DFT (PBE) predicts that Ni2Pt2GeSi3 (Pm, No. 6) has an a of 5.443 Å, a length of lattice vector b of 3.541 Å, a cell parameter along the c axis of 5.928 Å, a theoretical density of 9.657 g/cc, a mean NN distance of 2.379 Å and a ∠(a, c) of the conventional cell of 90.21 degrees.
rigid-ion Morse (force field) predicts that Ba2ZrSnO6 (P4/mmm, No. 123) (under biaxial strain of -0.5% in the (001) plane) has a lowest Γ-point phonon frequency excluding acoustic modes (imaginary reported as negative) of 97.71 cm-1.
DFT (PBE) gives příbramite (CuSbSe2) (Pnma) (-1.5% biaxial strain in the (001) plane) a ΔE vs. the undeformed cell of 2.615 meV/atom and a mean in-plane stress σ∥ (positive = tensile) of -1.075 GPa.
DFT (PBEsol) predicts that Ba2CaFeO4 (Pmmm, No. 47) has an average DOS within approximately ±0.2 eV of the Fermi level of 0.274 states/eV per atom, a spin polarisation in the vicinity of the Fermi level of -22.56 % and a highest spin magnetic moment among all atomic sites of 2.912 μ_B.
MACE-MPA-0 (machine-learned potential) predicts that BaSrZrSnO6 (P4/nmm, No. 129) has a transverse elastic wave velocity in the polycrystal of 3.730 km/s and an elastic-constant Debye temperature TD of 503.6 K.
PW91 predicts that TaTi3Si4 (Pmmm) (+2% uniaxial strain along [001], other dimensions held) has an average DOS within approximately ±0.2 eV of the Fermi level of 0.559 states/eV per atom.
DFT (PBEsol) gives TiVMoN3 (P3m1, No. 156) (at 2 GPa) a volume per atom of 9.1 Å3/atom.
DFT (r2SCAN) gives In4P2AsSb (Cm, No. 8) an a of 14.37 Å, a length of lattice vector b of 4.324 Å, a cell parameter along the c axis of 7.493 Å, a theoretical density of 5.200 g/cc, a mean NN distance of 2.604 Å and a ∠(a, c) of the conventional cell of 99.99 degrees.
PBE+D3(BJ) gives BiSbTe3 (R3m, No. 160) (uniaxially strained by -0.75% along [1-100]) a volume per atom of 32.4 Å3/atom.
DFT (PBEsol) predicts that CrNbS4 (Cmmm) (-0.75% biaxial strain in the (001) plane) has a volume per atom of 18.1 Å3/atom.
DFT (PBE) gives FeNi3B3 (Cc, No. 9) (under biaxial strain of -1.6% in the (001) plane) an a of 6.271 Å, a length of lattice vector b of 4.837 Å, a cell parameter along the c axis of 7.903 Å, a theoretical density of 7.477 g/cc, a mean NN distance of 1.979 Å and a shortest Fe nearest-neighbour distance of 2.036 Å.
r2SCAN+D3(BJ)-ATM gives HfZr4O10 (R-3m) (at 20 GPa) a harmonic mean of the directional hole effective masses of 0.709 m_e.
PET-OMat-S (machine-learned potential) predicts that SrCaTiSnO6 (I-4, No. 82) (under biaxial strain of -1.5% in the (100) plane) has a ΔE vs. the undeformed cell of 5.617 meV/atom and a mean in-plane stress σ∥ (positive = tensile) of -4.862 GPa.
DFT (PBE) gives cubic Laves phase HfCo2 (uniaxially strained by +2% along [001]) an average DOS within approximately ±0.2 eV of the Fermi level of 1.280 states/eV per atom, a spin polarisation in the vicinity of the Fermi level of -45.36 %, a highest spin magnetic moment among all atomic sites of 0.784 μ_B, a ΔE vs. the undeformed cell of 2.955 meV/atom and a uniaxial stress σ (positive in tension) of 3.626 GPa.
rigid-ion Morse (force field) predicts that MnSnO3 (R3c) (+1% biaxial strain in the (0001) plane) has a volume per atom of 11.9 Å3/atom. Experiment gives unstrained MnSnO3 (R-3) a volume of 12.02 Å³/atom (diffraction).
PET-OMat-S (machine-learned potential) gives Co7Ni (Pmm2) a volume per atom of 10.8 Å3/atom.
SevenNet-l3i5+D3(BJ) (machine-learned potential) gives Zn2SnGeO6 (R3) a volume per atom of 10.6 Å3/atom.
DFT (LDA) gives a sheet of Ge2S2TeSe (-0.8% biaxial strain in its plane) (remark: doubtful) a work function φ of 4.99 eV.
HSE06@PBE predicts that tantala (Cm, No. 8) (+3% shear deformation between [010] and [001]) has a calculated bandgap energy of 4.98 eV. Experiment gives unstrained Ta2O5 (phase not stated) a band gap of 3.85 eV (crystalline).
DFT (r2SCAN) predicts that PtPdGe2 (P21, No. 4) has an average DOS within approximately ±0.2 eV of the Fermi level of 0.284 states/eV per atom.
DFT (LDA) predicts that MgMnO2 (P3m1, No. 156) has a volume per atom of 12.3 Å3/atom.
DFT (PBE) predicts that epsilon-zirconium dihydride has an average DOS within approximately ±0.2 eV of the Fermi level of 0.204 states/eV per atom and a Fermi velocity averaged over the Fermi surface of 4.410 10⁵ m/s.
DFT (PBEsol) gives Li7Mg (P-6m2) a compression modulus of 16 GPa.
PBE+D3(BJ) gives trigonal Se (P3121) (+2% uniaxial strain along [11-20], other dimensions held) (remark: doubtful: it relaxed to a cell whose proportions differ from the given one's by over 8%) a conduction-band effective mass of 0.11 m_e.